compound	space group	method	volume [Å³/atom]	lab value
Hg24Cd7RuSe32	P1	r2SCAN+rVV10	29	-
BiInSeS2	Pnma	DFT-r2SCAN	26	-
Pb15CdZr16O48	Imm2	DFT-HSE06	14	-
NaMgF3	Cmcm	r2SCAN+rVV10	11	NaMgF3 (Pnma): volume = 11.15 Å³/atom (4 K, diffraction)
Cu8Al7RhO16	R-3m	B3LYP	10	-
Cr2TiO5	C2/c	DFT-HSE06	10	-
Sr7LuZr8(BO3)16	P1	r2SCAN0	12	-
LaHg3	P63/mmc	DFT-r2SCAN	26	-